Calculated properties

With DFT-r2SCAN, we obtain for cadmium(II) sulfide (CdS) in No. 156 (+1.5% biaxial strain in the (0001) plane) a volume per atom of 25.9 A^3/atom. When unstrained CdS (F-43m) is measured, the volume is 24.81 Å³/atom (diffraction).